| formula | space group | case | method | remark | result | expt. |
|---|---|---|---|---|---|---|
| TiSn₂S₃Se₃ | P3m1 | - | HSE06 | - | calculated smallest direct gap 1.129 eV | - |
| Ga₃InP₂As₂ | R3m | +2.25% shear strain between [0001] and [1-100] | HSE06 | - | calculated smallest direct gap 0.993 eV; energy relative to the unstrained cell 1.461 meV/atom; shear stress 0.911 GPa | - |
| BiRb₂IO₆ | Fm-3m | on the lattice of K2BiIO6 | GW (G₀W₀@HSE06) | - | calculated smallest direct gap 3.995 eV | - |
| Li2Ba2ZrS5 | C2/m | -1% biaxial strain in the (001) plane | HSE06 | - | calculated smallest direct gap 2.203 eV | - |
| TiAl₂MgO₆ | R3 | - | HSE06 | - | calculated smallest direct gap 5.386 eV | - |
| InS | Pnnm | -1% biaxial strain in the (100) plane | r2SCAN+rVV10 | - | calculated smallest direct gap 2.088 eV | unstrained InS (orthorhombic, Pnnm): smallest direct gap = 2.58 eV (single crystal, 10 K, optical absorption) |
| TiMg₂O₄ | P-3m1 | +3% shear strain between [1-100] and [0001] | RS-DDH | - | calculated smallest direct gap 7.248 eV | - |
| AgCu2PSe4 | I-42m | - | LDA | doubtful: the gap is so narrow that the bands may be crossed or inverted | calculated smallest direct gap 0.045 eV | - |
| CuNCO | Cmcm | - | HSE06+D3(BJ) | - | calculated smallest direct gap 3.499 eV; hole mass (harmonic mean over directions) 1.148 m_e; shear modulus (Hill average) 13.41 GPa; Young's modulus (Hill average) 33.95 GPa; Poisson's ratio (Hill average) 0.266 | - |
| Li3AgCl4 | R3m | +2% biaxial strain in the (0001) plane | HSE06 | - | calculated smallest direct gap 4.209 eV | - |
| MgZnSi2Sb3P | P1 | -1.6% uniaxial strain along [001] | PBEsol+D3 | - | calculated smallest direct gap 0.645 eV | - |
| CoKSe₂ | R3m | - | r2SCAN | - | calculated smallest direct gap 1.216 eV | - |
| Al₂GaN₃ | Imm2 | at 12 GPa | HSE06 | - | calculated smallest direct gap 4.682 eV | Al2GaN3 (alloy, P63mc): band gap = 4.87 eV (film, optical transmittance and reflectance) |
| SnFeMnTa | F-43m | - | HISS | - | calculated smallest direct gap 2.800 eV; hole mass (harmonic mean over directions) 0.452 m_e; shear modulus (Hill average) 168.8 GPa; Young's modulus (Hill average) 412.3 GPa; elastic constant C11 458.1 GPa; elastic constant C12 141.1 GPa | - |
| B₂PAs | P-4m2 | at 8 GPa | DD-RSH-CAM | - | calculated smallest direct gap 1.945 eV | - |
| fluorite-type BaBr₂ | - | - | LAK | - | calculated smallest direct gap 5.103 eV | - |